Computed values

We ran DFT (r2SCAN) on rock-salt BaTe in Fm-3m, No. 225 and found that its polycrystalline shear modulus in the Voigt-Reuss-Hill approximation is 18.07 GPa, its Young's modulus (Voigt–Reuss–Hill average) is 45.27 GPa, its elastic modulus C11 is 72.81 GPa, its elastic modulus C12 is 9.31 GPa and its elastic modulus C44 is 12.16 GPa.

We ran DFT (LDA) on a freestanding sheet of WCrO6 and found that its computed lowest direct band-gap energy E_dir is 1.211 eV.

When Ge3Si5C4 in P3m1, No. 156 (at 4.5 GPa) is calculated with GFN1-xTB (tight binding), the electronic DOS in a window of about ±0.4 eV centered on the Fermi energy is 0.281 states/eV per atom.

We ran DFT (r2SCAN) on SnTiS4 in P3m1 (on the lattice of SnGeS4) and found that its m_e* is 0.89 m0.

When Al2InGaO6 in P-3m1, No. 164 (+1.5% axial strain in the [0001] direction) is calculated with CHGNet 0.3.0 (machine-learned potential), the atomic volume is 11 Å³/atom.

We ran HSE06@PBE on Nowotny–Juza LiZnP (+0.75% axial strain in the [110] direction) and found that its computed lowest direct band-gap energy E_dir is 2.578 eV.

As measured, unstrained MnS (Fm-3m) has an ordered moment of 4.54 μB (powder, for Mn, 4.2 K, neutron diffraction). We ran DFT-PBEsol on MnS in P63/mmc, No. 194 (at the lattice parameters of NiS) and found that its electronic DOS in a window of about ±0.2 eV centered on the Fermi energy is 1.200 states/eV per atom, its spin polarisation of the electronic states near the Fermi level is -35.34 % and its largest local spin magnetic moment μ_spin is 2.037 Bohr magnetons.

When Sc2TeSe in P3m1, No. 156 (uniaxial strain ∥ [1-100]: -2.25%, transverse dimensions constant) is calculated with PBE+D3(BJ), the electronic DOS in a window of about ±0.4 eV centered on the Fermi energy is 0.588 states/eV per atom, the ΔE vs. the undeformed cell is 3.895 meV atom⁻¹ and the tension-positive uniaxial stress is -2.361 GPa.

When PtHgSeTe in P4/mmm, No. 123 is calculated with PET-OMAD-S (machine-learned potential), the atomic volume is 22 Å³/atom.

We ran DFT (r2SCAN) on famatinite-type Cu3SbSe4 (shear strain of +4.5% between the [110] and [001] directions) and found that its electronic DOS in a window of about ±0.2 eV centered on the Fermi energy is 0.267 states/eV per atom, its ΔE vs. the undeformed cell is 4.649 meV atom⁻¹ and its shear stress σ_s is 1.452 GPa.

We ran revPBE on Pd3Ni4 in R3m (no spin) (remark: doubtful) and found that its electronic DOS in a window of about ±0.4 eV centered on the Fermi energy is 1.929 states/eV per atom.

When SnGeSi10 in Cm, No. 8 (shear strain of +2.25% between the [001] and [010] directions) is calculated with DFT-PBE, the ΔE vs. the undeformed cell is 1.993 meV atom⁻¹ and the shear stress σ_s is 1.298 GPa.

When a freestanding sheet of WSSe (-2.4% equibiaxial in-plane strain) is calculated with WC, the ΔE vs. the undeformed cell is 19.34 meV atom⁻¹ and the average in-plane stress (tensile positive) is -4.458 N/m.

We ran DFT-PBE on alpha-WP2 and found that its electronic DOS in a window of about ±0.2 eV centered on the Fermi energy is 0.303 states/eV per atom.

When NaAgGa2S4 in C2/m (at 1 GPa) is calculated with DFT-PBEsol, the atomic volume is 18 Å³/atom.

When Ga5AlP5As in Cm, No. 8 is calculated with DFT-PBE (remark: doubtful), the m_e* is 0.23 m0.

When SnSi3C2Ge2 in Cm, No. 8 is calculated with DFT (LDA) (remark: doubtful: it includes the strain energy of another functional's geometry), the heat of formation is 0.3 eV per atom.

We ran DFT-PBEsol on a sheet of HfSe2 (+1% biaxial strain in its plane) and found that its ΔE vs. the undeformed cell is 1.976 meV atom⁻¹ and its average in-plane stress (tensile positive) is 0.837 N/m.

We ran MACE-MPA-0+D3(BJ) (machine-learned potential) on InGaS2 in P-6m2, No. 187 (+3% equibiaxial strain in (0001)) and found that its atomic volume is 26 Å³/atom.

When SrMgOS in R3m, No. 160 (at 8 GPa) is calculated with DFT (LDA), the computed energy band gap is 2.2 eV.

When MoFeP2 in P-3m1, No. 164 is calculated with PBE+SOC, the electronic DOS in a window of about ±0.2 eV centered on the Fermi energy is 0.640 states/eV per atom and the ⟨v_F⟩ is 2.945 10⁵ m/s.

When TiTaGe2Si2 in F222, No. 22 (-2.25% axial strain in the [100] direction) is calculated with r2SCAN+rVV10, the electronic DOS in a window of about ±0.2 eV centered on the Fermi energy is 0.259 states/eV per atom.

We ran r2SCAN+rVV10 on Hf2Zr2SnS10 in P-3m1 (+1.5% biaxial strain in the (0001) plane, other dimensions held) and found that its hole conductivity effective mass (directional harmonic mean) is 0.722 m0.

In experiments on unstrained SiO2 (P42/mnm), the optical gap is 8.75 eV (single crystal, 290 K, optical absorption threshold). We ran HSE06@PBE on SiO2 in C2221 (-2% biaxial strain in the (001) plane) and found that its computed lowest direct band-gap energy E_dir is 7.617 eV.